## NiFeSb<sub>2</sub>O<sub>8</sub> (Cmmm, #65)
LDA results
D(E) averaged from about 0.4 eV below to about 0.4 eV above E<sub>F</sub>: 0.414 states/eV per atom
spin polarisation in the vicinity of the Fermi level: -32.74 %
largest atomic spin magnetic moment: 1.906 μ_B

## WV3C2N2 (P-6m2), on the lattice of CrV3C2N2
PBEsol+DMFT results
largest screened d-shell local moment in the paramagnetic phase: 0.268 μ_B
max. d-shell μ<sub>inst</sub>: 1.772 μ_B
quasi-particle mass in units of the bare band mass: 1.312

## cadmium sulfide (R-3m, #166)
rev-vdW-DF2 results
hole effective mass (harmonic mean over directions): 0.352 m0
G<sub>VRH</sub>: 9.91 GPa
E<sub>Hill</sub>: 26.70 GPa
elastic stiffness coefficient c<sub>11</sub>: 81.76 GPa
elastic stiffness coefficient c<sub>12</sub>: 45.00 GPa
measured: CdS (hexagonal, P63mc): shear modulus = 15 GPa (293 K, polycrystal average from single-crystal data), Young's modulus = 42 GPa (polycrystal, 293 K); CdS (wurtzite, zincblende): hole mass = 0.8 m_e (300 K)

## Ti<sub>5</sub>WMn<sub>4</sub> (P4/mmm, #123)
LDA results
calculated band gap: 0.0 eV

## Mo<sub>2</sub>Ag<sub>3</sub>Co<sub>3</sub> (Amm2, #38), +1.5% uniaxial strain parallel to [010]
PBEsol results
first-shell Mo bond distance (max.): 2.832 Å
average lateral strain: -0.554 %

## CoNi<sub>4</sub>Ag<sub>3</sub> (P4mm, #99), (100) biaxial strain, ε<sub>∥</sub> = +3%, ε<sub>⊥</sub> = 0
PBEsol results
net magnetization: 0.5 μB per atom

## Co<sub>2</sub>FePd (P4/nmm, #129)
PBEsol results
remark: doubtful
MAE per atom (> 0 for easy axis): -0.061 meV atom⁻¹
K<sub>u</sub>: -0.824 MJ/m³

## C6H6O7 (P212121), at 1.5 GPa
rVV10 results
volume: 9 Å^3/atom
measured: C6H6O7 (P212121) at ambient pressure: volume = 9.64 Å³/atom (292 K, diffraction)

## Ir<sub>2</sub>AgCu<sub>3</sub>Al<sub>2</sub> (R3m, #160), (0001) biaxial strain, ε<sub>∥</sub> = +2%, ε<sub>⊥</sub> = 0
PBEsol results
D(E) averaged from about 0.2 eV below to about 0.2 eV above E<sub>F</sub>: 0.451 states/eV per atom
energy relative to the unstrained structure: 13.84 meV atom⁻¹
average in-plane stress (σ<sub>xx</sub> + σ<sub>yy</sub>)/2 (tensile > 0): 8.186 GPa

## C<sub>10</sub>H<sub>14</sub>O<sub>4</sub>Pd (P-1, #2)
r2SCAN+rVV10 results
volume: 9 Å^3/atom

## W2MoSe3STe2 (P1), P1 order with 46% unlike pairs
M06-SX results
calculated band gap: 1.5 eV

## Cs<sub>2</sub>KHS<sub>2</sub>O<sub>8</sub> (C2/m, #12)
GW (G₀W₀@HSE06) results
calculated E<sub>g</sub> (direct): 8.809 eV